Simulation summary

## β-ditantalum nitride, +1.5% (0001) biaxial strain, out-of-plane dimension fixed
DFT-PBEsol results
density of states within about 0.2 eV of the Fermi level: 0.361 states/eV per atom
energy relative to the unstrained cell: 11.74 meV/atom
mean in-plane stress, positive in tension: 9.574 GPa

## ZnCdMgSe3 (P63mc), pressure: 3 GPa
DFT-HSE06 results
volume: 24.8 Å³/atom

## CuCoIrTi (F-43m)
DFT-r2SCAN results
density of states within about 0.2 eV of the Fermi level: 0.920 states/eV per atom
mean Fermi velocity: 2.220 10⁵ m/s
largest spin moment on one atom: 1.444 μB

## Bi3InS6 (Cmc21)
DFT-r2SCAN results
lattice constant a: 11.12 Å
lattice constant b: 13.77 Å
lattice constant c: 6.686 Å
density: 6.063 g/cm³
mean distance to the nearest neighbour: 2.600 Å

## Pb7SnS8 (Fm-3m)
DFT-PBEsol results
energy of formation: -0.54 eV/atom

## Ni3Co4Cu (C2/m)
SevenNet-l3i5 (machine-learned potential) results
energy of formation: -0.01 eV/atom

## silver phosphide (Ag3P) (Pm-3m)
MACE-MPA-0 (machine-learned potential) results
lowest optical phonon at the zone centre (negative if imaginary): -67.84 cm⁻¹

## Ag2Y3La (P4/mmm)
DFT-r2SCAN results
lattice constant a: 3.625 Å
lattice constant c: 12.69 Å
density: 6.185 g/cm³
mean distance to the nearest neighbour: 3.205 Å
shortest distance from Y to its first shell of neighbours: 3.112 Å
longest distance from Y to its first shell of neighbours: 3.155 Å

## Co4PdPt3 (P4mm)
PET-OMat-S (machine-learned potential) results
volume: 13.4 Å³/atom

## Al6WNb (Cmmm)
LAK results
remark: doubtful: it includes the strain energy of another functional's geometry
energy of formation: -0.32 eV/atom

## PtV3 (Pm-3m)
rMS-RPBEl results
volume: 13.8 Å³/atom
measured: volume = 15.04 Å³/atom (diffraction)

## AgCoW2Nb4 (R-3m)
MACE-MPA-0 (machine-learned potential) results
bulk modulus: 185 GPa

## Al5Zn3Sr2 (P-4m2), biaxially strained by +1.5% in the (110) plane
DFT-PBEsol results
energy relative to the unstrained cell: 3.040 meV/atom
mean in-plane stress, positive in tension: 1.667 GPa

## MgCoMn2 (F-43m)
PET-OMat-S (machine-learned potential) results
energy of formation: 0.17 eV/atom

## Be2Ag3F7 (I4/mmm), pressure: 16 GPa
DFT-PBEsol results
volume: 9.3 Å³/atom

## SrGeV2O8 (P-3)
DFT-PBEsol results
energy of formation: -2.43 eV/atom

## Cu2CdGeTe4 (I-42m), +1.5% shear strain between [110] and [001]
DFT-HSE06 results
calculated smallest direct gap: 0.717 eV
energy relative to the unstrained cell: -0.072 meV/atom
shear stress: 0.483 GPa

## Zr2HfSiO8 (Immm)
DFT-r2SCAN results
energy of formation: -3.45 eV/atom

## ZnSiBiSb (I212121)
DFT-HSE06 results
energy of formation: 0.07 eV/atom

## C12H14MnN4O14 (P-1), pressure: 1 GPa
rVV10 results
remark: doubtful
lowest optical phonon at the zone centre (negative if imaginary): 65.04 cm⁻¹

## Ti2Ta5 (I4/mmm), -3.6% biaxial strain in the (100) plane, other dimensions held
EAM (force field) results
energy relative to the unstrained cell: 52.25 meV/atom
mean in-plane stress, positive in tension: -13.91 GPa

## CoAl2Ru2 (R3m)
PBEsol+DMFT results
largest lasting moment of a d shell in the paramagnet: 0.421 μB
largest instantaneous moment of a d shell: 1.593 μB
mass enhancement of the quasiparticles: 1.458

## Ni2Sr2As2N (C2/m), +2% axial strain in the [001] direction
SevenNet-l3i5 (machine-learned potential) results
energy relative to the unstrained cell: 1.246 meV/atom
uniaxial stress, positive in tension: 0.982 GPa

## Ni3CoGeSi3 (Pm)
PET-OMat-S (machine-learned potential) results
bulk modulus: 165 GPa

## CoCa3O (Pm-3m)
r2SCAN-L results
remark: doubtful
net moment: 0.17 μB/atom

## SnHfCd2Cu4S8 (Amm2), +0.8% axial strain in the [100] direction
DFT-HSE06 results
calculated band gap: 1.68 eV

## ordered RuSi0.5Ge0.5 (P-3m1)
DFT-r2SCAN results
lattice constant a: 4.188 Å
lattice constant c: 10.30 Å
density: 9.646 g/cm³
mean distance to the nearest neighbour: 2.514 Å

## MoNbSe4 (Pmma)
GAM results
density of states within about 0.4 eV of the Fermi level: 0.566 states/eV per atom

## Ag4Pt5 (I4/mmm)
DFT-PBEsol results
reflectance at 589 nm: 67.60 %
refractive index at 589 nm: 2.035
extinction coefficient at 589 nm: 3.989
refractive index at 193 nm: 1.416
extinction coefficient at 193 nm: 1.532

## PZO (PbZrO3) (Pbam), +3% (001) biaxial strain, out-of-plane dimension fixed
r2SCAN+rVV10 results
calculated smallest direct gap: 3.322 eV

## 2H delafossite cuprous aluminate, applied [1-100]–[0001] shear of +4.5%
PBEsol+D3(BJ) results
energy relative to the unstrained cell: 2.108 meV/atom
shear stress: 1.530 GPa

## TiCaCl6 (R-3m)
DFT-r2SCAN results
mean electron mass: 3.57 m_e